DFT results

Au2Bi in Fd-3m | TPSS (remark: doubtful: it includes the strain energy of another functional's geometry) | formation energy per atom: -0.07 eV atom⁻¹
W3Mn3C in Fd-3m | GGA-PBE | formation energy per atom: -0.07 eV atom⁻¹
δ-Ni3Sb, [001] axis strained uniaxially by -2% | GGA-PBE | a-axis length: 4.300 Å | b-axis length: 5.393 Å | unit cell dimension c: 4.454 Å | ρ: 9.578 g/cm³ | nearest-neighbor distance averaged over all atoms: 2.565 Å | minimum first-shell distance around Ni: 2.559 Å [measured: Ni3Sb (Pmmn): a = 4.301, b = 5.35, c = 4.526 Å (diffraction, on the paper's own axes)]
Co7Ru in Im-3m | SevenNet-l3i5 (machine-learned potential) | c11: 145.5 GPa | c12: 173.0 GPa | c44: 168.0 GPa
B2NP in P3m1, biaxially strained by -1% in the (11-20) plane | GGA-PBE | ε_⊥ (normal to the (11-20) plane): 0.340 %
HfZrO4 in P-4m2, +3.6% biaxial strain in the (001) plane | GGA-PBE | cell volume per atom: 12.1 Å^3/atom
Sc2Y2AlN5 in R3m, on the lattice of Sc2In2AlN5 | GGA-PBEsol | electronic density of states near the Fermi level (within about 0.2 eV): 0.019 states/eV per atom
TiZrO4 in P-4m2 | MACE-MPA-0 (machine-learned potential) | cell volume per atom: 11.1 Å^3/atom
2H-copper aluminum oxide | SCAN | theoretical smallest valence-to-conduction band gap at the same k-point: 2.892 eV
H2ZnO2, sheet, +0.5% biaxial strain in its plane | GGA-PBEsol | z_max − z_min of the atomic positions: 3.971 Å | minimum first-shell distance around Zn: 2.105 Å | maximum first-shell Zn–neighbour separation r_max: 2.105 Å
TaZrS4 in P-6m2, on the lattice of TaMoS4 | PBE+D3(BJ) | electronic density of states near the Fermi level (within about 0.2 eV): 0.414 states/eV per atom
CoAl3 in P4/mmm, +1.6% biaxial strain in the (001) plane | PET-OMat-S (machine-learned potential) (remark: without LO-TO splitting) | maximum zone-center phonon frequency (no LO-TO splitting): 286 cm^-1
alpha-cesium monoantimonide | LDA | cell volume per atom: 43.9 Å^3/atom [measured: volume = 46.16 Å³/atom (diffraction)]
trigonal Te in P3121 | PBE+D3(BJ) (remark: without LO-TO splitting) | maximum zone-center phonon frequency (no LO-TO splitting): 127 cm^-1 [measured: highest zone-centre phonon = 141.2 cm⁻¹ (powder, Raman)]
murashkoite (iron monophosphide), biaxially strained by -2% in the (010) plane | GGA-PBEsol | theoretical energy band gap: 0.00 eV
CsInSeTe in Fmmm | mBJ | conduction-band effective mass: 0.51 m_0
PdNi3GeSi3 in Pm, +1% biaxial strain in the (100) plane | GGA-PBEsol | electronic density of states near the Fermi level (within about 0.2 eV): 0.280 states/eV per atom | strain energy per atom: 2.173 meV atom⁻¹ | direction-averaged in-plane stress σ_ip (positive for tension): 2.607 GPa
LiCdSn in P63/mmc | PET-OMAD-S (machine-learned potential) | compression modulus: 52 GPa
MoSeS (molybdenum sulfide selenide) in P-3m1 | rev-vdW-DF2 | conduction-band effective mass: 0.64 m_0
H2SeO4 in P212121, +1% uniaxial strain along [010] | rev-vdW-DF2 (remark: doubtful) | hole effective mass (harmonic mean over directions): 4.838 m_0
vacancy-ordered double perovskite rubidium hexabromoplatinate | GLLB-SC | theoretical energy band gap: 2.38 eV
InGa2AlAs4 in Cm, +1.5% uniaxial deformation along [001], cell otherwise fixed | LDA | nearest-neighbor distance averaged over all atoms: 2.458 Å | minimum first-shell distance around As: 2.426 Å | maximum first-shell As–neighbour separation r_max: 2.610 Å
Rb6GaAlO6 in Cm, biaxially strained by -1.2% in the (001) plane | GGA-PBE | strain energy per atom: 0.919 meV atom⁻¹ | direction-averaged in-plane stress σ_ip (positive for tension): -0.520 GPa
Sc2AlGaO6 in Cm, under 12 GPa | GGA-PBEsol | a-axis length: 11.28 Å | b-axis length: 2.986 Å | unit cell dimension c: 6.287 Å | ρ: 4.613 g/cm³ | nearest-neighbor distance averaged over all atoms: 1.891 Å | minimum first-shell distance around Sc: 1.904 Å